When MnBr2 (space group P-31m) is calculated with r²SCAN, the E$_{form}$ is -1.18 eV per atom. Experimentally, MnBr2 (P-3m1) has a formation enthalpy of -91 kcal/mol (298 K).

We ran r2SCAN+rVV10 on CsNaSe (space group P6$_3$/mmc, #194) and found that its computed electronic band gap is 2.41 eV.

When Li2RbSbS4 (space group I-42m) is calculated with DD-r2SCANH with spin-orbit coupling, the smallest vertical gap relative to the band gap E$_g$, both from DD-r2SCANH is 0.00 eV.

We ran r2SCAN with spin-orbit coupling on AgBiOI$_2$ (space group P4/nmm, #129) and found that its r2SCAN spin splitting at the valence band maximum is 0.000 meV, its Rashba spin-orbit coupling strength at the top of the valence band in r2SCAN is 0.00 eV Å, its CB-edge spin splitting Δ$_c$ from r2SCAN is 0.000 meV, its Rashba parameter at the conduction band minimum (r2SCAN) is 0.00 eV Å and its valence-band-edge valley splitting calculated with r²SCAN is 0.000 meV.

We ran r²SCAN on GdReN$_3$ (space group P6$_3$/mmc, #194) and found that its E$_{form}$ is -0.57 eV per atom.

When Li$_3$V$_2$O$_5$ (space group C2/m, #12) is calculated with r2SCAN+U, the max. atomic moment is 1.44 Bohr magnetons, the saturation magnetic polarisation J$_s$ is 0.00 T and the energy by which FM order is favored over the best competing order is -38 meV per magnetic atom.

We ran r2SCAN+rVV10 on Rb2ScSbSe4 (space group P2/m) and found that its V/N is 28.8 Å³/atom.

We ran r²SCAN on CuO (copper(II) oxide) (space group P4$_2$/mmc, #131) and found that its max. atomic moment is 0.58 Bohr magnetons. Experiment gives CuO (C2/c) an ordered moment of 0.64 μB (for Cu).

When MnSnF$_4$ (space group I4$_1$md, #109) is calculated with PBE, unrelaxed, the average altermagnetic spin-splitting energy at the PBE level is 0.054 eV, the PBE maximum altermagnetic splitting ΔE$_{max}$ is 0.26 eV and the largest PBE site magnetic moment is 4.21 Bohr magnetons.

We ran PBE, unrelaxed on MnFeTaO6 (space group P-421m) and found that its average altermagnetic spin-splitting energy at the PBE level is 0.105 eV, its PBE maximum altermagnetic splitting ΔE$_{max}$ is 0.48 eV and its largest PBE site magnetic moment is 3.49 Bohr magnetons.

We ran HSE on ClF$_5$ (chlorine pentafluoride) (space group I4, #79) and found that its computed electronic band gap is 5.20 eV.

When dirubidium uranium hexafluoride (Rb2UF6) (space group Cmcm) is calculated with r²SCAN, the density ρ is 5.46 g cm⁻³, the energy relative to competing phases is 9 meV/atom and the E$_{coh}$ is 5.00 eV per atom.

When Li$_7$O$_2$F$_3$ (space group P3m1, #156) is calculated with r²SCAN, the E$_{form}$ is -2.53 eV per atom.

When TlSnSbO6 (space group P42nm) is calculated with r2SCAN+rVV10, the density ρ is 7.95 g cm⁻³ and the E$_{coh}$ is 4.36 eV per atom.

We ran GGA-PBE on MgSn7 (space group Fm-3m) and found that its V/N is 27.2 Å³/atom.

When Na$_2$PdO$_2$ (space group Immm, #71) is calculated with r2SCAN+rVV10, the V/N is 13.3 Å³/atom.

When WSb$_2$O$_6$ (space group P2$_1$/c, #14) is calculated with GGA-PBE, the E$_{form}$ is -1.58 eV per atom.

When (N$_3$S$_4$)(Br$_3$) (space group Cmcm, #63) is calculated with r2SCAN+D4, the magnetic moment is 0.00 μB/atom.

We ran r2SCAN+rVV10 on MgGa$_2$Te$_2$Cl$_2$ (space group P3m1, #156) and found that its computed electronic band gap is 1.75 eV.

We ran r²SCAN on Cs$_3$Pd$_3$Tl$_4$ (space group R$\bar{3}$m, #166) and found that its magnetic moment is 0.00 μB/atom.

We ran r²SCAN on NdAc (space group P4/mmm, #123) and found that its E$_{form}$ is 0.01 eV per atom.

When ZrGeO$_4$ (zirconium germanate) (space group I4$_1$/a, #88) is calculated with r²SCAN, the V/N is 10.5 Å³/atom. In experiments on ZrGeO4 (I41/a), the volume is 10.41 Å³/atom (diffraction).

When K$_3$PO$_4$ (potassium phosphate tribasic) (space group Pmn2$_1$, #31) is calculated with GGA-PBE, the V/N is 19.4 Å³/atom.

When ilmenite-type TiSnO$_3$ (space group R$\bar{3}$, #148) is calculated with GGA-PBEsol, the E$_{form}$ is -2.40 eV per atom.